Computed values

| compound | space group | system | functional | remark | result | experiment |
|---|---|---|---|---|---|---|
| In$_2$Ga$_2$Se$_3$Te | Fmm2 | +3.6% shear deformation between [010] and [001] | vdW-DF-C09 | - | energy relative to the unstrained cell 1.395 meV/atom; shear stress 0.533 GPa | - |
| Na$_4$H$_3$F | P4/mmm | +0.75% shear deformation between [110] and [001] | r²SCAN | - | energy relative to the unstrained cell 0.039 meV/atom; shear stress 0.169 GPa | - |
| 4H-SiC | P63mc | at 6 GPa | GGA-PBEsol | - | change in volume -2.545 % | - |
| Cd8S5Se3 | P3m1 | - | GGA-PBEsol | - | electron effective mass 0.08 m_e | - |
| InGa2PBi2 | I-4m2 | - | MACE-MPA-0 (machine-learned potential) | doubtful: it relaxed to a cell whose proportions differ from the given one's by over 8%; without LO-TO splitting | highest zone-center phonon 284 cm-1 | - |
| NbCo$_2$Ni | P4/mmm | - | WC | - | density of states within about 0.2 eV of the Fermi level 0.655 states/eV per atom; mean Fermi velocity 2.434 10⁵ m/s; spin polarisation near the Fermi level -51.15 %; largest spin moment on one atom 0.395 μB | - |
| GaAlN$_2$ | Pm | - | PBE+D3(BJ) | doubtful: it includes the strain energy of another functional's geometry | formation energy -0.71 eV/atom | - |
| Co$_4$SnP | P$\bar{6}$m2 | - | SevenNet-0 (machine-learned potential) | without LO-TO splitting | highest zone-center phonon 307 cm-1 | - |
| LiSbO$_2$ | C2/c | - | HSE06@PBE | - | calculated band gap 2.87 eV | - |
| B2 nickel monoaluminide | Pm$\bar{3}$m | (110) biaxial strain, ε = +1.6% | EAM (force field) | - | energy relative to the unstrained cell 5.442 meV/atom; mean in-plane stress, positive in tension 4.632 GPa | - |
| hexagonal trilithium antimonide | P6$_3$/mmc | - | DFT-LDA | - | calculated band gap 0.36 eV | band gap 1.0 eV (hexagonal, n-type) |
| Al4TeSeS2 | P3m1 | - | rVV10 | - | hole mass (harmonic mean over directions) 0.315 m_e; shear modulus (Hill average) 17.84 GPa; Young's modulus (Hill average) 45.06 GPa; elastic constant C11 90.88 GPa; elastic constant C12 25.71 GPa | - |
| Sr$_2$PbTiO$_6$ | I4/m | - | GGA-PBE | - | volume 13.8 Å³/atom | - |
| WMoS$_3$Se | P3m1 | (0001) biaxial strain, ε = -1.5% | PBE+D3(BJ) | without LO-TO splitting | highest zone-center phonon 448 cm-1 | - |
| stannic sulfide | Fd$\bar{3}$m | (001) biaxial strain, ε = +2.25% | HSE06@PBE | - | calculated band gap 1.91 eV | unstrained SnS2 (hexagonal, P-3m1): band gap 2.3 eV |
| Pt$_4$GeSi$_3$ | R3m | - | GGA-PBE | - | density of states within about 0.2 eV of the Fermi level 0.226 states/eV per atom | - |
| LaHF | F$\bar{4}$3m | at a pressure of 12 GPa | GGA-PBE | - | density of states within about 0.2 eV of the Fermi level 0.429 states/eV per atom; mean Fermi velocity 4.256 10⁵ m/s | - |
| Pt$_6$GeSi$_2$ | P$\bar{6}$2m | (0001) biaxial strain, ε = -2% | GGA-PBE | - | volume 15.2 Å³/atom | - |
| MnWSb$_2$ | P$\bar{3}$m1 | at a pressure of 4.5 GPa | LAK | doubtful: the k-mesh, or the interpolation on it, may be too coarse | density of states at the Fermi level 0.829 states/eV per atom; mean Fermi velocity 3.233 10⁵ m/s; spin polarisation near the Fermi level -24.66 % | - |
| Nb2Cd3As4 | P-43m | - | MACE-MPA-0 (machine-learned potential) | - | bulk modulus 59 GPa | - |
| InBN2 | P3m1 | - | GGA-PBEsol | - | hole mass (harmonic mean over directions) 0.378 m_e | - |
| elemental selenium | P3$_1$21 | (0001) biaxial strain, ε = -1.5% | DFT-LDA | - | calculated smallest direct gap 0.270 eV | unstrained Se (P3221): smallest direct gap 1.95 eV (at an unstated temperature) |
| Li$_2$TaSbO$_6$ | R3 | - | mBJ | - | hole mass (harmonic mean over directions) 2.442 m_e | - |
| TaWO4 | Cmmm | - | GGA-PBEsol | - | formation energy -2.29 eV/atom | - |
| AsGa$_2$BN$_4$ | Pm | keeping the InGa$_2$BN$_4$ lattice | LAK | doubtful: this method may have relaxed the cell to another structure than the given one | hole mass (harmonic mean over directions) 1.627 m_e | - |
| titanium(IV) oxide | P3$_2$21 | [1$\bar{1}$00] axis strained uniaxially by -1.6% | GLLB-SC | - | electron effective mass 1.42 m_e | unstrained TiO2 (anatase, I41/amd): electron mass 1 m_e (smallest effective mass, slightly oxygen-deficient) |
| CdZnW$_2$O$_8$ | P2 | [100] axis strained uniaxially by +1.2% | GGA-PBEsol | - | lattice constant a 4.896 Å; lattice constant b 5.814 Å; lattice constant c 4.988 Å; density 7.879 g/cm³; mean distance to the nearest neighbour 1.896 Å; shortest distance from Zn to its first shell of neighbours 2.056 Å | - |
| Y6InAlN8 | C2/m | +1.5% uniaxial strain along [100], other dimensions held | PET-OMAD-S (machine-learned potential) | - | lowest optical phonon at the zone centre (negative if imaginary) -86.61 cm⁻¹ | - |
| Sc5AlN6 | R32 | - | GGA-PBEsol | - | lowest optical phonon at the zone centre (negative if imaginary) 54.63 cm⁻¹; mean electronic relative permittivity 7.376; long-wavelength refractive index (mean over directions) 2.716 | - |
| Li$_2$Au$_3$F$_6$ | C2/m | - | optB88-vdW | doubtful: it relaxed to a cell whose proportions differ from the given one's by over 8% | volume 13.0 Å³/atom | - |
| Ca2TiRuO6 | P4/mmm | - | GGA-PBE | doubtful | largest spin moment on one atom 0.312 μB | - |
| LaLi2GaO4 | C2/m | at 10 GPa | GGA-PBEsol | - | volume 11.2 Å³/atom | - |